Computed values

Formula & Space group & Case & Method & Result & measured \\
\hline
orthorhombic O2 Sb2 Se1 & Immm, No. 71 & - & DFT-PBEsol & formation energy from the elements -0.8 eV/atom & - \\
tetragonal O6 Pb2 Ru1 Ta1 & P4/mmm, No. 123 & - & DFT-r2SCAN & atomic volume 13 Å^3/atom & - \\
cubic Au1 Fe4 Ta1 & F$\bar{4}$3m, No. 216 & - & WC & mean density of states in a window of roughly ±0.2 eV centred on E$_F$ 0.548 states/eV per atom; DOS spin polarization near E$_F$ -2.60 %; maximum local spin moment 1.687 Bohr magnetons & - \\
Ta5WCo4 & P4/mmm & at 3 GPa & DFT-r2SCAN & mean density of states in a window of roughly ±0.2 eV centred on E$_F$ 1.025 states/eV per atom & - \\
orthorhombic Ni2 Y2 Zn1 & Immm, No. 71 & applied [100]–[010] shear of +2.25% & PBEsol+DMFT & maximum dynamically screened moment of a d shell in the paramagnetic state 0.038 Bohr magnetons; highest instantaneous on-site magnetic moment of the d electrons 0.996 Bohr magnetons; quasiparticle mass enhancement 1.110 & - \\
tetragonal Al1 C1 Co1 Fe2 & P4/mmm, No. 123 & - & DFT-r2SCAN & total magnetic moment per atom 1.0 μB/atom & - \\
nickeline (NiAs) & - & ε$_{biax}$ = -1.5% in the (10$\bar{1}$0) plane & DFT (LDA) & atomic volume 13 Å^3/atom & unstrained NiAs (P63/mmc): volume 14.07 Å³/atom (diffraction) \\
rhombohedral In2 Pd3 Sn3 & R$\bar{3}$m, No. 166 & - & DFT-r2SCAN & mean density of states in a window of roughly ±0.2 eV centred on E$_F$ 0.343 states/eV per atom & - \\
TiNi2Zn & P4/mmm & - & RPA@r2SCAN & formation energy from the elements -0.3 eV/atom & - \\
half-Heusler MgPtSn & - & - & DFT-HSE06 & lowest Γ-point phonon frequency excluding acoustic modes (imaginary reported as negative) 143.3 cm-1 & - \\
tetragonal Ir2 Ni1 Sn1 & P4/mmm, No. 123 & - & DFT-r2SCAN & lowest Γ-point phonon frequency excluding acoustic modes (imaginary reported as negative) 91.63 cm-1 & - \\
trigonal C8 Nb3 Si5 & P3m1, No. 156 & - & optB88-vdW & mean density of states in a window of roughly ±0.4 eV centred on E$_F$ 0.352 states/eV per atom & - \\